Simulation summary

Formula; Symmetry; Case; Method; Remark; Result; expt.
FeMnPt4Ni4; P4mm; -; PET-OMat-S (machine-learned potential); not the ground state; lowest optical phonon frequency at Γ (imaginary shown as negative) 44.64 cm⁻¹; -
Lu4FeMg3; P4/mmm, #123; -; r2SCAN; -; ΔHf 0.01 eV/atom; -
Zr3Bi2As; Cmcm; -; r2SCAN; -; "calculated density 9.104 g/cm^3; avg. NN distance rNN 2.833 Å; lattice parameter a 3.690 Å; b-axis length 10.56 Å; c-axis length 14.36 Å; ⟨d⟩ from the As site to its 7 NNs 2.853 Å"; -
Zr2CrAg; P4/mmm, #123; (001) in-plane biaxial strain of +1%; r2SCAN; -; "lattice parameter a 3.255 Å; c-axis length 7.029 Å; calculated density 7.631 g/cm^3; avg. NN distance rNN 2.833 Å; shortest Cr–neighbor distance in the first coordination shell 2.764 Å; distance from Cr to its farthest first-shell neighbor 2.764 Å"; -
YGG (yttrium gallium garnet); -; -; SevenNet-0 (machine-learned potential); -; lowest optical phonon frequency at Γ (imaginary shown as negative) 95.01 cm⁻¹; -
FeIr2Al3; P4/mmm, #123; -; MS0; -; ΔHf -0.85 eV/atom; -
TaNb3N4; P21/m, #11; pressurized to 12 GPa; rSCAN; -; calculated energy gap 0.00 eV; -
SbAlPAs; R3m, #160; -; rev-vdW-DF2; -; volume 24.4 Å³ per atom; -
MnGe4Te5; I4, #79; -; r2SCAN; "not the ground state; without LO-TO splitting"; ω_max(Γ) 144 cm⁻¹; -
Rb2MnBr4; Fmmm, #69; -; PBEsol; -; "hole conductivity effective mass (directional harmonic mean) 1.361 m0; largest atomic spin magnetic moment 4.178 Bohr magnetons"; -
CaSnTeO6; P312; +3% uniaxial strain along [1-100]; PBEsol; -; "hole conductivity effective mass (directional harmonic mean) 3.375 m0; E_strained − E_unstrained 6.123 meV/atom; uniaxial tensile stress (negative in compression) 5.019 GPa"; -
Mn2Ge; P-62m, #189; -; PBEsol; -; "electronic DOS in a window of about ±0.2 eV centered on the Fermi energy 0.587 states/eV per atom; spin polarisation near the Fermi level 3.36 %; largest atomic spin magnetic moment 2.956 Bohr magnetons"; -
FeAl; Pm-3m; -2% uniaxial strain along [110]; r2SCAN+SOC; -; "electronic DOS in a window of about ±0.2 eV centered on the Fermi energy 1.032 states/eV per atom; largest atomic spin magnetic moment 0.885 Bohr magnetons; maximum magnitude of the site-projected orbital moment 0.047 Bohr magnetons"; unstrained FeAl (Pm-3m): ordered moment 0 μB (for Fe)
ScBi2FeO6; R-3, #148; same cell size and shape as TiBi2FeO6; vdW-DF-C09; -; largest atomic spin magnetic moment 3.784 Bohr magnetons; -
Pt7Al; Fm-3m, #225; -; PBEsol; -; lowest optical phonon frequency at Γ (imaginary shown as negative) 50.27 cm⁻¹; -
ZrSSe; P63mc, #186; -; rev-vdW-DF2; -; "hole conductivity effective mass (directional harmonic mean) 0.310 m0; shear modulus (VRH average) 20.39 GPa; Hill Young's modulus EH 51.12 GPa; elastic tensor component C11 118.8 GPa; elastic tensor component C12 25.77 GPa"; -